Computed values

Experiment gives AlVTe2O8 (P21/c) a band gap of 2.9 eV (UV-vis diffuse reflectance). Within AM05, AlVTe2O8 (P21/c) is found to have a calculated direct gap E_g^dir of 2.77 eV.
inverse spinel MgIn2S4 (Imma) (on the r2SCAN structure) was studied in r2SCANh, where its calculated direct gap E_g^dir equals 2.09 eV.
In experiments on Na2In2GeSe6 (Cc), the band gap is 2.47 eV (monoclinic). Na2In2GeSe6 (Cc) (on the r2SCAN+rVV10 structure) was studied in TASK, where its calculated direct gap E_g^dir equals 2.46 eV.
Within r2SCAN0, tetragonal KN3 (I4/mcm) is found to have a calculated direct gap E_g^dir of 6.62 eV.
vacancy-ordered double perovskite Cs2TeI6 was studied in r2SCAN0, where its calculated direct gap E_g^dir equals 2.95 eV.
Experiment gives TlTaS3 (Pnma) a band gap of 0.78 eV (chain structure of edge-sharing double octahedra, powder, optical measurement). Within G0W0 from r2SCAN, plus r2SCAN's shift by spin-orbit coupling, TlTaS3 (Pnma) (on the r2SCAN structure) is found to have a calculated direct gap E_g^dir of 1.33 eV.
As measured, CdP4 (P21/c) has a band gap of 1.15 eV (monoclinic, polycrystal, thermal gap from electrical measurements, resistivity and Hall constant). CdP4 (P21/c) (on the r2SCAN structure) was studied in G0W0 from HSE06, where its calculated direct gap E_g^dir equals 1.34 eV.
NaIn(TeO3)2 (Pbca) (on the r2SCAN structure) was studied in an optimally tuned hybrid with spin-orbit coupling, where its calculated direct gap E_g^dir equals 5.08 eV.
Within DD-r2SCANH, ZrGeTe4 (Cmc21) (on the r2SCAN+rVV10 structure) is found to have a calculated direct gap E_g^dir of 0.87 eV.
In the lab, CoCl2 (R-3m) shows an optical gap of 3.35 eV (single crystal, charge-transfer absorption edge). Within r2SCAN+U+rVV10, CdCl2-type CoCl2 (R-3m) is found to have a calculated direct gap E_g^dir of 3.21 eV.
Within PBE0, tetragonal spinel LiZnNbO4 is found to have a calculated direct gap E_g^dir of 5.54 eV.
Within B3LYP, ilmenite NiTiO3 (on the r2SCAN+U structure) is found to have a calculated direct gap E_g^dir of 4.35 eV.
Experiment gives Gd3Ga5O12 (Ia-3d) a band gap of 5.7 eV (garnet, 298 K). Within r2SCANh, Gd3Ga5O12 (Ia-3d) (on the r2SCAN structure) is found to have a calculated direct gap E_g^dir of 4.95 eV.
Within rVV10, KAg2SbS3 (P-1) is found to have a calculated direct gap E_g^dir of 1.60 eV.
Ruddlesden–Popper Sr3Ti2O7 (I4/mmm) was studied in hybrid DFT (HSE06), where its calculated direct gap E_g^dir equals 3.77 eV.
Within SCAN, orthorhombic ZnSiN2 (Pna21) is found to have a calculated direct gap E_g^dir of 4.17 eV.
When TlInSe2 (I4/mcm) is measured, the smallest direct gap is 1.36 eV (TlSe type, single crystal, forbidden direct transition, extrapolated to zero pressure, optical absorption). TlSe-type TlInSe2 was studied in HSE06, corrected for spin-orbit coupling, where its calculated direct gap E_g^dir equals 1.04 eV.
Within HSEsol, ZrTe3O8 (Ia-3) is found to have a calculated direct gap E_g^dir of 5.15 eV.
Within B3LYP, gahnite (ZnAl2O4) (on the r2SCAN structure) is found to have a calculated direct gap E_g^dir of 6.40 eV.
Within B3LYP, Rb2CuVS4 (Fddd) is found to have a calculated direct gap E_g^dir of 2.92 eV.
Within r2SCAN0, garnet-type Co3Al2Si3O12 is found to have a calculated direct gap E_g^dir of 6.76 eV.
As measured, Cs2ZnGe3Se8 (P212121) has a band gap of 2.31 eV (orthorhombic). Cs2ZnGe3Se8 (P212121) (on the r2SCAN+rVV10 structure) was studied in PBE0, where its calculated direct gap E_g^dir equals 3.01 eV.
ErPO4 (I41/amd) was studied in vdW-DF3-opt2 (remark: 4f levels left out), where its calculated direct gap E_g^dir equals 6.02 eV.
Within G0W0 from PBE, Pr2Te4O11 (C2/c) (on the r2SCAN structure) (remark: 4f levels left out) is found to have a calculated direct gap E_g^dir of 5.30 eV.